We ran PET-OMat-S (machine-learned potential) on ordered In0.5Ga0.5P0.5As0.5 (R3m) and found that its volume per atom is 25 Å³/atom.
When CuInW2O8 (C2/c) is calculated with PET-MAD-S 1.6 (machine-learned potential), the volume per atom is 12 Å³/atom. Experimentally, it has a volume of 11.68 Å³/atom (diffraction).
When Ge7C (P-43m) is calculated with DFT (LDA), the volume per atom is 19 Å³/atom.
We ran MACE-MPA-0 (machine-learned potential) on PdRuSi (P-62m) and found that its volume per atom is 14 Å³/atom.